First-principles data

When Ga4AlPAs4 (space group Cm) is calculated with PET-OMat-S+D3(BJ) (machine-learned potential) (remark: without LO-TO splitting), the highest zone-center phonon is 369 cm⁻¹.
We ran PBE on monoclinic Ti3IrSi4 (space group Pm, #6) (remark: doubtful: it includes the strain energy of another functional's geometry) and found that its formation energy is -0.62 eV per atom.
When monoclinic Sn4SOSeTe (space group Pm, #6) is calculated with rVV10, the mean distance from the Sn site to its first shell of neighbours is 2.680 Å.
When tetragonal indium monotelluride (uniaxially strained by -2.25% along [110], zero transverse strain) is calculated with PBE (remark: without LO-TO splitting), the highest zone-center phonon is 178 cm⁻¹.
We ran PBEsol on Magnéli phase V5O9 (+2.4% biaxial strain parallel to (001)) and found that its volume is 10.1 Å³ per atom. Measurements on unstrained V5O9 (P-1) find a volume of 9.99 Å³/atom (diffraction).
When cubic gallium(III) nitride is calculated with PBE, the bulk modulus is 172 GPa. When GaN (P63mc) is measured, the bulk modulus is 210 GPa (isotropic average of measured elastic constants).
When trigonal HfTa2Si3C6 (space group P3m1, #156) is calculated with PET-OMAD-S (machine-learned potential), the lowest optical phonon at the zone centre (negative if imaginary) is 38.83 cm⁻¹.
We ran PBE on Ba2TiRuO6 (space group P4/mmm) (-1.5% biaxial strain in the (001) plane, other dimensions held) and found that its density of states within about 0.2 eV of the Fermi level is 0.400 states/eV per atom.
We ran HSE06 on monoclinic sodium nickelate and found that its magnetic moment is 0.25 μB per atom.
We ran LAK on rock-salt strontium sulphide and found that its calculated band gap is 3.15 eV. In the lab, SrS (Fm-3m) shows a band gap of 4.1 eV.
When NaCl-type cadmium selenide is calculated with PBE, the mean Fermi velocity is 4.086 10⁵ m/s.
We ran PBE+U on tetragonal CsLaCrO4 (space group P4/nmm, #129) and found that its volume is 16.2 Å³ per atom.
When Ni3Zn (space group Pm-3m) is calculated with PBEsol, the magnetic moment is 0.32 μB per atom.
We ran rev-vdW-DF2 on hexagonal ZrMoS4 (space group P-6m2, #187) (+3% biaxial strain parallel to (0001)) and found that its lattice constant a is 3.456 Å, its lattice constant c is 12.09 Å, its density is 4.188 g/cm³, its mean distance to the nearest neighbour is 2.523 Å, its shortest distance from Zr to its first shell of neighbours is 2.559 Å and its longest distance from Zr to its first shell of neighbours is 2.559 Å.
We ran r²SCAN on rutile SnO2 (space group P42/mnm) and found that its density is 6.902 g/cm³, its lattice constant a is 4.760 Å and its lattice constant c is 3.201 Å. Experiment gives it a density of 7 g/cm³ (tetragonal) and a = 4.74 Å.
When tetragonal PbCo2ZrO6 (space group P4/mmm, #123) is calculated with PBEsol, the volume is 10.1 Å³ per atom.
When cubic bismuth (space group Fm-3m, #225) is calculated with PBEsol, the density of states within about 0.4 eV of the Fermi level is 0.721 states/eV per atom and the energy relative to the Pm-3m structure is 104.8 meV/atom.
We ran PBEsol on klockmannite CuSe (space group P63/mmc) (at 10 GPa) and found that its volume is 17.6 Å³ per atom. In experiments on CuSe (P63/mmc) at ambient pressure, the volume is 19.31 Å³/atom (diffraction).
When trigonal MnZn4S5 (space group P3m1, #156) (P3m1 site ordering, fraction of unlike pairs = 10%) is calculated with PBE, the largest spin moment on one atom is 4.232 μB and the energy relative to the P3m1 order with 20% unlike pairs is 3.024 meV/atom.
We ran r²SCAN on TiTa4VC4 (space group C2/m) (+2% biaxial strain in the (001) plane) and found that its calculated band gap is 0.00 eV.
When orthorhombic Ni2PdIn3 (space group Cmmm, #65) is calculated with PET-OMat-S (machine-learned potential), the formation energy is -0.28 eV per atom.
When cubic CoPt (space group Pm-3m, #221) is calculated with WC, the density of states within about 0.2 eV of the Fermi level is 1.653 states/eV per atom, the mean Fermi velocity is 2.431 10⁵ m/s, the spin polarisation near the Fermi level is -87.32 % and the largest spin moment on one atom is 1.996 μB. In the lab, CoPt (CuAuI type, P4/mmm) shows an ordered moment of 1.6 μB (for Co, ordered).
We ran LDA on NbMoO5 (space group Amm2) and found that its magnetic moment is 0.00 μB per atom.
When elpasolite dipotassium sodium hexafluoroaluminate (-2.25% biaxial strain parallel to (111)) is calculated with PBEsol, the volume is 13.0 Å³ per atom. Experiment gives unstrained K2NaAlF6 (Fm-3m) a volume of 13.36 Å³/atom (diffraction).
When TiBrCl (space group Imma) is calculated with PBE, the formation energy is -1.03 eV per atom.
We ran r²SCAN on a sheet of SnSe (+2.4% biaxial strain in its plane) and found that its energy relative to the unstrained cell is 6.813 meV/atom and its mean in-plane stress, positive in tension is 0.922 N/m.
When rhombohedral GeSi4 (space group R3m, #160) (+2% biaxial strain parallel to (10-10)) is calculated with RPBE, the electron effective mass is 0.27 electron masses.
When trigonal GeBi4Te7 (space group P-3m1, #164) is calculated with rev-vdW-DF2, the volume is 33.4 Å³ per atom.
We ran LDA on tetragonal TaRu (space group P4/mmm, #123) (+2% biaxial strain parallel to (001)) and found that its volume is 15.4 Å³ per atom. In experiments on unstrained TaRu (P4/mmm), the volume is 15.79 Å³/atom (diffraction).
We ran PBE on rhombohedral Zr7Co6 (space group R-3m, #166) and found that its calculated band gap is 0.00 eV.
When orthorhombic HfTa5Ti4Si6 (space group Amm2, #38) is calculated with SevenNet-l3i5 (machine-learned potential), the formation energy is -0.73 eV per atom.
When trigonal GaAlAs2 (space group P3m1, #156) is calculated with PBEsol (remark: without LO-TO splitting), the highest zone-center phonon is 354 cm⁻¹.